MnO2 (I4/m) was studied in r2SCAN+U, where its largest atomic moment equals 2.59 μB, its magnetisation equals 0.00 T and its lead of parallel spins over the best other order equals -21 meV per magnetic atom. Experiment gives MnO2 (rutile, P42/mnm) an ordered moment of 2.34 μB (for Mn, neutron scattering).
Within Boltzmann equation in the hybrid HSE06, Y2ZrO5 (Pnma) is found to have a share of the lattice thermal conductivity that is tunnelling between modes at 300 K by the Boltzmann equation in HSE06 of 10.77 %, a ratio of the best direction's lattice thermal conductivity to the worst's at 300 K by the Boltzmann equation in HSE06 of 1.34, a lattice thermal conductivity in its worst direction at 300 K by the Boltzmann equation in HSE06 of 5.46 W/(m K), a mean width of the phonons, as a share of their frequency, at 300 K by the Boltzmann equation in HSE06 of 2.02 % and a mean lattice thermal conductivity in HSE06 at 300 K of 6.35 W/(m K).
Within r2SCAN, harmonic, Hf3AlN (Cmcm) is found to have a top of the phonon spectrum by r2SCAN of 531 cm⁻¹, a lowest phonon among the waves that double the cell (negative if imaginary) by r2SCAN of 54 cm⁻¹ and a ratio of the lowest phonon gap's upper edge to its lower by r2SCAN (1 if there is no gap) of 1.405.
A (11-2)-oriented surface of Cu2CdGeSeS3 (Cm) was studied in DFT (r2SCAN), where its surface energy equals 0.5 J/m².
Within r2SCANh, AgIn3Sb2Te2 (P-4m2) is found to have a calculated least direct gap of 0.53 eV, a density of 5.73 g/cm³ and an energy above competing phases of 7 meV/atom.
Li2SnSe3 (Cc) was studied in TASK, where its calculated excess of the least direct gap over the band gap in TASK equals 0.00 eV.
Within r2SCAN+rVV10, BaGa2Sb2O7 (C2) is found to have a shear modulus of 19 GPa and a Young's modulus of 48 GPa.
Within DFT (r2SCAN), MgHfIr2 (Fm-3m) is found to have a density of 15.25 g/cm³, an energy above competing phases of -87 meV/atom, a cohesive energy of 6.49 eV/atom and a states at Fermi level of 0.05 per eV per atom.